DFT results

SnSb2Se2Te2 (space group R3m), point defect As_Te (site 2 of 2), 1 out of 8 / rev-vdW-DF2 / substitutional energy: 0.40 eV
wurtzite cadmium sulphide(11-20) surface (space group P63mc), thickness t = 8.3 Å / LDA / ionization potential: 6.32 eV [experimental value: CdS (P63mc): ionisation energy 7.26 eV (photoemission)]
lithium selenate (space group Cmcm) / PBEsol / conduction-band effective mass: 0.72 m_e
Pb4SnS5 (space group R-3m) / PBE / unit-cell edge length a: 4.226 angstrom / lattice parameter c: 51.75 angstrom / D_calc: 6.894 g/cm^3 / average nearest-neighbour interatomic distance: 2.981 angstrom / minimum distance between any two atoms: 2.942 angstrom
bcc chromium metal(111) surface, thickness t = 4.1 Å / WC / density of states N(E) averaged over approximately EF ± 0.2 eV: 0.858 states/eV per atom
CaZnF4 (space group C2/c), neutral point defect V_Zn, vs. pure elements, 24 atoms/cell / PBEsol / energy of formation: 8.26 eV
TaWMoP3 (space group P3m1) / r2SCAN / density of states N(E) averaged over approximately EF ± 0.4 eV: 0.398 states/eV per atom
B2NP(11-20) surface (space group R3m), thickness t = 8.7 Å / vdW-DF / computed minimum direct band gap: 1.194 eV
Bi2InSbTe3Se3 (space group Cm), 2D sheet, layer count 2 / PBE+D3(BJ) (remark: doubtful) / conduction band minimum below the vacuum level: 4.73 eV
B-phase vanadium dioxide(001) surface, thickness t = 6.2 Å / PBE / net magnetic moment μ: 0.33 μB per atom
Ta3VO10 (space group Pm), point defect Cl_O (site 3 of 10), 5% Cl doping / PBE / net spin magnetisation per cell: 1 μ_B
MgSi (space group P-1) / RPBE / density of states N(E) averaged over approximately EF ± 0.4 eV: 0.288 states/eV per atom
Pb2TiSnO6 (space group P4mm) / HSEsol / computed band-gap energy: 2.90 eV
NiAs-type BiNi(10-10) surface (space group P63/mmc), thickness t = 10.7 Å / PBEsol / E_vac − EF: 4.20 eV
TiMo (space group Cmmm), (010) surface, 21.0 Å film / PET-OMat-S (machine-learned potential) / surface energy σ: 1.95 J m-2
Nb2O5 (space group Pmmn), (010) surface, 12.9 Å film / PBEsol / surface energy σ: 0.72 J m-2